Calculated properties

We ran DD-r2SCANH on the sodium copper carbide NaCuC2 in P4/mmm (ε = +1% along [100], all other strain components zero) and found that its calculated energy gap is 2.62 eV.
Experimentally, unstrained ReO3 (Pm-3m) has a volume of 13.02 Å³/atom (diffraction). We ran MACE-MPA-0 (machine-learned potential) on cubic ReO3 (+1.5% [111] uniaxial strain) and found that its volume is 13.7 A^3/atom.
When the tantalum niobium carbide Ta2NbC3 in P4/nmm is calculated with DFT-r2SCAN, the volume is 11.2 A^3/atom.
We ran DFT-r2SCAN on IrAl2 in Fm-3m and found that its average DOS within approximately ±0.2 eV of the Fermi level is 0.398 states/eV per atom, its ⟨vF⟩ is 8.973 10⁵ m/s, its isotropically averaged Drude plasma energy is 7.450 eV and its orientationally averaged ρλ figure of merit is 8.872 10⁻¹⁶ Ω m².
We ran DFT-HSE06 on the rubidium yttrium indium fluoride RbYIn2F6 in R3 (at a pressure of 6 GPa) and found that its softest optical mode frequency at q = 0 (negative if unstable) is 53.79 cm⁻¹.
As measured, unstrained Fe3Ge (Pm-3m) has an ordered moment of 2.2 μB (for Fe, magnetization and Mossbauer spectroscopy). We ran DFT (LDA) on L12 Fe3Ge (-3% [111] uniaxial strain) and found that its average DOS within approximately ±0.2 eV of the Fermi level is 1.296 states/eV per atom, its ⟨vF⟩ is 1.710 10⁵ m/s, its near-EF spin polarization is -40.50 %, its largest on-site spin moment is 1.802 μB, its E_strained − E_unstrained is 7.943 meV atom⁻¹ and its uniaxial stress (tension positive) is -7.352 GPa.
We ran SevenNet-l3i5 (machine-learned potential) on the V-Rh-Ni compound VRh2Ni in P4/mmm and found that its formation enthalpy is -0.31 eV atom⁻¹.
We ran optB88-vdW on Zr3S5Te in P3m1 and found that its average DOS within approximately ±0.2 eV of the Fermi level is 0.223 states/eV per atom.
We ran PET-OMat-S (machine-learned potential) on the Pd-Ga compound Pd4Ga in Cmmm and found that its volume is 16.3 A^3/atom.
When the lead bismuth oxide PbBi2O4 in R-3m is calculated with rVV10 (remark: without LO-TO splitting), the highest optical phonon frequency at Γ is 599 cm⁻¹.
We ran DFT-PBEsol on the Y-Ru-Pd compound Y4Ru3Pd in P4/mmm (remark: without LO-TO splitting) and found that its highest optical phonon frequency at Γ is 226 cm⁻¹.
When Mn2FePt9 in P-3m1 is calculated with DFT-PBEsol, the magnetization M is 1.07 μB per atom.